First-principles data

Formula	Symmetry	Case	Functional	Result	measured
ordered Sc<sub>0.5</sub>Ga<sub>0.5</sub>N	R-3m, rhombohedral	-	LDA	average volume per atom 10.0 Å3/atom	-
LiMgPdCd	F-43m, cubic	-	r2SCAN	electronic density of states near the Fermi level (within about 0.2 eV) 0.344 states/eV per atom; avg. Fermi velocity v<sub>F</sub> 9.954 10⁵ m/s	-
Gd<sub>2</sub>Ir<sub>3</sub>Ga<sub>9</sub>	Cmcm, orthorhombic	-	PBE+U	net magnetization 0.00 μB per atom	-
MoRu	P-6m2, hexagonal	(0001) biaxial strain, ε = +1.6%	LDA	average volume per atom 14.4 Å3/atom	-
BeCrN2	P63/mmc	-	MACE-MPA-0 (machine-learned potential)	enthalpy of formation -0.48 eV per atom	-
Cd<sub>2</sub>HgZnS<sub>4</sub>	P3m1, trigonal	(0001) in-plane biaxial strain of +1.6%, no out-of-plane cell relaxation	TPSS	hole effective mass m<sub>h</sub>* harmonically averaged over directions 0.300 mₑ	-
Au<sub>3</sub>Ag<sub>4</sub>In<sub>5</sub>	Cm, monoclinic	-	PBEsol	average volume per atom 19.7 Å3/atom	-
KLiNb<sub>2</sub>O<sub>6</sub>	R32, rhombohedral	-	PBEsol	frequency of the lowest Γ-point optical mode (negative values denote imaginary frequencies) -187.3 cm-1	-
LaYIn<sub>2</sub>O<sub>6</sub>	P3m1, trigonal	-	HSE06	calculated band-gap energy 2.78 eV	-
AgCuSn<sub>2</sub>	P-3m1, trigonal	-	PBE	frequency of the lowest Γ-point optical mode (negative values denote imaginary frequencies) 89.46 cm-1	-
boron phosphide	Fmm2, orthorhombic	-	rev-vdW-DF2	average volume per atom 16.5 Å3/atom	BP (F-43m): volume 11.77 Å³/atom (diffraction)
CuPt-ordered GaAlAs2	R3m	-1.5% uniaxial strain along [0001]	r2SCAN	CBM effective mass 0.09 mₑ	-